Computed values

(C3H6O)(Br2) (space group #15) by r2SCAN+D4 => mean atomic volume 13 Å³ per atom; vs experiment: volume = 14.02 Å³/atom (200 K, diffraction)